Formula	Symmetry	Case	Method	Remark	Result	lab value
rutile germanium dioxide	P4₂/mnm, no. 136	-	derived from AFQMC on cohesion (with the RPA's size correction)	-	cohesive energy gain due to electron correlation 2.23 eV atom⁻¹	-
monoclinic GaSi₃N₅	Cm, no. 8	-	r2SCAN meta-GGA	-	net magnetic moment μ 0.0 Bohr magnetons per atom	-
CuNi2PtO5	Cm	-	r2SCAN+U	-	atomic volume 11 Å3/atom	-
tetragonal CrThN₂	P4/mmm, no. 123	-	r2SCAN meta-GGA	-	ρ 9.84 g/cc; E_coh 6.12 eV atom⁻¹; D(EF) 0.548 per eV per atom	-
hexagonal TiMoN₂(101̄2)	P6₃/mmc, no. 194	-	r2SCAN meta-GGA	-	surface energy σ 1.1 J/m^2	-
orthorhombic RbPbBi	Pnma, no. 62	-	r2SCAN meta-GGA	-	net magnetic moment μ 0.0 Bohr magnetons per atom	-
Sc3Ir3SiP2	P-62m	-	revTPSS	-	enthalpy of formation -1.3 eV atom⁻¹	-
orthorhombic PtSiO₄	Cmcm, no. 63	-	r2SCAN meta-GGA	-	net magnetic moment μ 0.0 Bohr magnetons per atom	-
orthorhombic BaSb₂Te₄	Pnma, no. 62	-	HSEsol	-	calculated minimum vertical gap between the valence and conduction bands 0.72 eV; calculated Eg^SOC 0.39 eV; ρ 6.19 g/cc; formation energy ΔEcp relative to the most competing phases 10 meV/atom	-
trigonal arsenic telluride	P3₁, no. 144	-	r2SCAN+rVV10	-	ρ 5.78 g/cc; formation energy ΔEcp relative to the most competing phases 55 meV/atom; E_coh 2.68 eV atom⁻¹	As2Te3 (C2/m): cohesive energy 2.64 eV per atom (heats of formation); As2Te3 (monoclinic, C2/m): density 6.25 g/cm³
cubic NaBaFe₃O₆	Ia3̄, no. 206	-	r2SCAN+U	-	enthalpy of formation -1.8 eV atom⁻¹	-
tetragonal CaCo₂P₂	P4/nmm, no. 129	-	r2SCAN meta-GGA	-	ρ 5.26 g/cc; formation energy ΔEcp relative to the most competing phases 96 meV/atom; E_coh 4.42 eV atom⁻¹; D(EF) 0.49 per eV per atom	-
CuNbO3	C2/m	-	vdW-DF-cx	-	ρ 4.98 g/cc; formation energy ΔEcp relative to the most competing phases 42 meV/atom	-
hexagonal V₂GeS	P6₃/mmc, no. 194	-	a learned potential, on a structure that the potential relaxed and DFT didn't	-	MLIP-relaxed volume (no DFT relaxation) 14.54 Å3/atom; ΔEf with both energy and relaxation from an ML potential instead of DFT -0.474 eV atom⁻¹; MLP-predicted formation energy with respect to competing phases for a structure relaxed by the MLP only, without DFT 247 meV/atom	-
Ca2CuSe3	P-3m1	-	r2SCAN meta-GGA	-	atomic volume 24 Å3/atom	-
tetragonal barium chloride	P4₂/mnm, no. 136	-	r2SCAN+rVV10	-	net magnetic moment μ 0.0 Bohr magnetons per atom	-
cubic sodium tungstate	-	ion: Na, by: vacancy, directions: 1	r2SCAN (on a learned potential's structures, which DFT didn't relax again where its forces were small, with any size correction from that potential's own relaxations)	-	migration energy for vacancy-mediated Na diffusion along the most favorable pathway 0.61 eV	-
rhombohedral Fe₆Co₂Al	R3̄, no. 148	-	r2SCAN meta-GGA	-	ρ 7.59 g/cc; formation energy ΔEcp relative to the most competing phases 40 meV/atom; E_coh 4.71 eV atom⁻¹; D(EF) 0.39 per eV per atom	-
hexagonal BaZnTi₂N₄	P6₁22, no. 178	-	r2SCAN meta-GGA	-	net magnetic moment μ 0.0 Bohr magnetons per atom	-
monoclinic BaCrRuH₆	Cc, no. 9	-	r2SCAN meta-GGA	-	calculated minimum vertical gap between the valence and conduction bands 0.73 eV	-
Bi2TaO5	P2/c	-	r2SCAN+rVV10	-	net magnetic moment μ 0.0 Bohr magnetons per atom	-
hexagonal Na₂ZnGe	P6₃/mmc, no. 194	-	r2SCAN meta-GGA	-	bulk modulus 31 GPa	-
tetragonal Mn₂Ir(116)	I4₁/amd, no. 141	-	r2SCAN meta-GGA	-	work function Φ 4.8 eV	-
trigonal InTiN₂	P3, no. 143	-	r2SCAN meta-GGA	-	enthalpy of formation -0.9 eV atom⁻¹	-
WFe4SiB2	I4/mcm	(001) surface	r2SCAN meta-GGA	-	surface energy σ 2.3 J/m^2	-
hexagonal Hf₂Mn₃Co	P6₃/mmc, no. 194	-	r2SCAN meta-GGA	the magnetic order is undecided	net magnetic moment μ 1.4 Bohr magnetons per atom	-
monoclinic Au₄MoO₄	P2₁/c, no. 14	-	r2SCAN meta-GGA	the magnetic order is undecided	largest local moment 0.07 Bohr magnetons; volume magnetization μ0M 0.01 T; absolute value of the spin polarization at EF 26 %; ferromagnetic stabilization energy relative to the lowest competing magnetic order 1 meV per magnetic atom	-
BiGaCl6	Cm	-	rev-vdW-DF2	-	net magnetic moment μ 0.0 Bohr magnetons per atom	-
Mn2P	P4/nmm	-	r2SCAN meta-GGA	-	atomic volume 13 Å3/atom	Mn2P (P-62m): volume 12.26 Å³/atom (diffraction)
YMn2Fe2Al8	Fmmm	-	r2SCAN meta-GGA	-	ρ 4.46 g/cc; formation energy ΔEcp relative to the most competing phases 2 meV/atom; E_coh 4.11 eV atom⁻¹; D(EF) 0.29 per eV per atom	-
trigonal Zr₂AgB₃(0001)	P3̄m1, no. 164	-	r2SCAN meta-GGA	-	surface energy σ 0.8 J/m^2	-
FeNi2Al3As2	Pc	-	r2SCAN meta-GGA	-	largest local moment 3.17 Bohr magnetons; volume magnetization μ0M 0.00 T; absolute value of the spin polarization at EF 0.00 %; ferromagnetic stabilization energy relative to the lowest competing magnetic order -200 meV per magnetic atom	-